## Br1 I2 Na3 (I4/mmm)
r2SCAN meta-GGA results
volume per atom: 31.4 A^3/atom

## In6 Sb3 Se1 Te2 (C2/m)
DFT (PBEsol) results
volume per atom: 27.4 A^3/atom

## CdTl4P4S (R3m), at 1 GPa
HSE06 hybrid DFT results
volume per atom: 26.6 A^3/atom

## Nb1 Ru1 (P4/nmm)
DFT (PBEsol) results
volume per atom: 15.7 A^3/atom
experimental value: Nb1 Ru1 (P4/mmm): volume 15.21 Å³/atom (diffraction)